BaCo2Fe2P4Sr in C222, periodic 1/1 multilayer
functional: hybrid DFT (HSE06)
formation energy from the elements: -0.5 eV/atom

V2RuPt in Pmmm, 3 + 3 superlattice
functional: vdW-DF-cx
remark: doubtful: it includes the strain energy of another functional's geometry
formation energy from the elements: -0.3 eV/atom

Ge2O8SnZr in Cmmm, periodic 2/2 multilayer
functional: hybrid DFT (HSE06)
formation energy from the elements: -2.1 eV/atom

marcasite-type ruthenium dinitride
functional: hybrid DFT (HSE06)
formation energy from the elements: 0.3 eV/atom

CoIn4Rh in Pmmm, periodic 1/1 multilayer
functional: DFT-PBEsol
formation energy from the elements: -0.2 eV/atom

AlCoNbRu in F-43m
functional: RPA@PBEsol
remark: doubtful: it includes the strain energy of another functional's geometry
formation energy from the elements: -0.5 eV/atom

GaNb3PtTa3 in R-3, periodic 2/2 multilayer
functional: vdW-DF-cx
remark: doubtful: it includes the strain energy of another functional's geometry
formation energy from the elements: -0.3 eV/atom

full-Heusler Ru2SiV
functional: DFT (r2SCAN)
remark: not the ground state
formation energy from the elements: -0.6 eV/atom

SeZr in Cmcm
functional: AM05
remark: doubtful: it includes the strain energy of another functional's geometry
formation energy from the elements: -1.4 eV/atom

Hf3Ni2Pt4Zr3 in Pm, periodic 1/1 multilayer
functional: r2SCAN-L
remark: doubtful: it includes the strain energy of another functional's geometry
formation energy from the elements: -0.9 eV/atom

AsCo2PTi in P-3m1, periodic 2/2 multilayer
functional: SevenNet-l3i5 (machine-learned potential)
formation energy from the elements: -0.7 eV/atom

AgCu in R-3m
functional: rSCAN
remark: doubtful: it includes the strain energy of another functional's geometry
formation energy from the elements: 0.1 eV/atom

Co4CuMnSn2 in P4/mmm, periodic 1/1 multilayer
functional: vdW-DF2
remark: doubtful: it relaxed to a cell whose proportions differ from the given one's by over 8%
formation energy from the elements: 0.2 eV/atom

FrCsPtH2 in P4/nmm, 4 + 4 superlattice
functional: DFT-PBEsol
formation energy from the elements: -0.3 eV/atom

ordered Cd0.5Zn0.5S in R3m
functional: DFT (r2SCAN)
formation energy from the elements: -0.9 eV/atom

GaInLaPd2Sc in P2/m, periodic 1/1 multilayer
functional: DFT-PBEsol
formation energy from the elements: -0.8 eV/atom

IrCoSi in P4/nmm
functional: DFT-PBEsol
formation energy from the elements: -0.5 eV/atom

AsCu3Se4 in P-43m
functional: MACE-MPA-0 (machine-learned potential)
formation energy from the elements: -0.1 eV/atom
measured: AsCu3Se4 (I-42m): formation enthalpy -150 kJ/mol (at 298 K, by electromotive force measurements)

Sn3Te in P4/mmm
functional: SevenNet-0 (machine-learned potential)
formation energy from the elements: -0.1 eV/atom

ordered Mg0.5Cd0.5At2 in I-4, periodic 1/1 multilayer
functional: DFT (r2SCAN)
formation energy from the elements: -1.0 eV/atom

ordered Cd0.75Mg0.25S in R3m
functional: DFT-PBEsol
formation energy from the elements: -0.8 eV/atom

CoIr4Ni2Pt in P-4m2, periodic 1/1 multilayer
functional: MS1
remark: doubtful: it includes the strain energy of another functional's geometry
formation energy from the elements: 0.0 eV/atom

CdHgSSe in R3m, periodic 1/1 multilayer
functional: DFT (r2SCAN)
formation energy from the elements: -0.4 eV/atom

ZrNbMo2Ge2 in Pmn21
functional: PET-MAD-S 1.6 (machine-learned potential)
formation energy from the elements: -0.5 eV/atom

Co2Fe2NiPt in P6mm, periodic 1/1 multilayer
functional: DFT (LDA)
formation energy from the elements: 0.0 eV/atom

IrRuO4 in P21, 2 + 2 superlattice
functional: DFT (r2SCAN)
formation energy from the elements: -1.0 eV/atom

VAgAu in Cm, 1 + 1 superlattice
functional: LAK
remark: doubtful: it includes the strain energy of another functional's geometry
formation energy from the elements: 0.3 eV/atom

Co4NiPdZr4 in Pmmn, periodic 2/2 multilayer
functional: BLYP
remark: doubtful: it includes the strain energy of another functional's geometry
formation energy from the elements: -0.4 eV/atom

Ag3Cu2Zr in Imm2
functional: DFT-PBEsol
formation energy from the elements: 0.0 eV/atom

B2 MnNi
functional: PET-OMat-S (machine-learned potential)
formation energy from the elements: -0.1 eV/atom

Cd2MgSe2Te in Imm2
functional: MS2
remark: doubtful: it includes the strain energy of another functional's geometry
formation energy from the elements: -0.7 eV/atom

GaN2Ti4Zn in P-6m2, periodic 1/1 multilayer
functional: SOGGA
formation energy from the elements: -1.3 eV/atom